Simulation summary

α-cristobalite SiO2 (P41212), at 6 GPa by GW (G0W0@PBEsol) -> calculated band gap 8.98 eV [expt.: SiO2 (phase not stated) at ambient pressure: band gap = 9.0 eV (300 K)]
rubidium silver iodide RbAgI2 (P-3m1, No. 164), at 2 GPa by WC -> calculated band gap 2.37 eV
Hg2AsF (R3m, No. 160), at 4 GPa by r²SCAN+rVV10 -> calculated band gap 0.00 eV
YVN2Br2 (R3m, No. 160), at 1.5 GPa by PBE+D3(BJ) -> calculated band gap 0.89 eV
Zn2As2O7 (C2/m, No. 12), +2% uniaxial strain along [010] by DFT-PBE -> calculated band gap 1.75 eV
Hg3ZnS2Se2 (I4/mmm, No. 139), on the lattice of Cd3ZnS2Se2 by DFT-PBE -> calculated band gap 0.00 eV
potassium titanium molybdenum oxide K2TiMoO6 (Amm2, No. 38) by DFT-HSE06 -> calculated band gap 1.70 eV
scandium tantalum aluminum nitride Sc3Ta3Al2N2 (Amm2, No. 38) by DFT-PBE -> calculated band gap 0.00 eV
La2ScAlO6 (C2/m), +3% biaxial strain in the (100) plane, other dimensions held by DFT-PBEsol -> calculated band gap 3.70 eV
potassium cadmium fluoride KCdF3 (Pm-3m, No. 221), on the lattice of KZnF3 by HSE06@PBE -> calculated band gap 4.96 eV
intermetallic RuCoSn8 (I-4c2, No. 120) by vdW-DF-cx -> calculated band gap 0.00 eV
molybdenum chromium oxide MoCr3O8 (Cmmm, No. 65) by DFT-HSE06 -> calculated band gap 0.00 eV
potassium lanthanum tin oxide KLaSn2O6 (P4/mmm, No. 123), at 2.5 GPa by HSE06@PBE -> calculated band gap 2.93 eV
CuPt-ordered GaP0.5As0.5 (R3m, No. 160), on the lattice of Al2PAs by HSEsol -> calculated band gap 1.54 eV [expt.: unstrained GaP0.5As0.5 (alloy, F-43m): band gap = 2.0 eV (300 K)]
C40 CrSi2 (P6222, No. 180), +2% uniaxial strain along [0001] by GW (G0W0@PBE) -> calculated band gap 0.51 eV [expt.: unstrained CrSi2 (hexagonal C40, P6222): band gap = 0.4 eV (quoted from earlier experiments)]
hexagonal InGaO3 (P63/mmc), +2% biaxial strain in the (0001) plane, other dimensions held by HSE06@PBE -> calculated band gap 2.78 eV [expt.: unstrained InGaO3 (β-Ga2O3 type, C2/m): band gap = 3.3 eV (approximate)]
strontium hafnium bismuth antimonide SrHfBi2Sb2 (Aem2, No. 39), +3% biaxial strain in the (100) plane, other dimensions held by DFT-PBEsol -> calculated band gap 0.00 eV
Ge5Si (P-3m1, No. 164) by DFT (LDA) -> calculated band gap 0.00 eV
CdGeNAs (P3m1), at 2 GPa by DFT-r2SCAN -> calculated band gap 0.26 eV
barium zirconium titanium oxide Ba2ZrTiO6 (Fm-3m, No. 225) by DFT-PBE -> calculated band gap 2.21 eV [expt.: Ba2ZrTiO6 (alloy, Pm-3m): band gap = 3.3 eV (diffuse reflectance)]
intermetallic CoAg (P-6m2, No. 187), on the lattice of CoCu by DFT-PBE -> calculated band gap 0.00 eV
intermetallic Pt3Zn3AlSn (Amm2, No. 38) by PW91 -> calculated band gap 0.00 eV
vanadium tungsten nitride VW4N5 (P-6m2, No. 187), -0.75% biaxial strain in the (0001) plane by DFT-PBE -> calculated band gap 0.00 eV
δ-MoN (P63mc), -3% uniaxial strain along [1-100] by optB88-vdW -> calculated band gap 0.00 eV [expt.: unstrained MoN (hexagonal, ordered, P63mc): band gap = 0 eV (a metal, no gap)]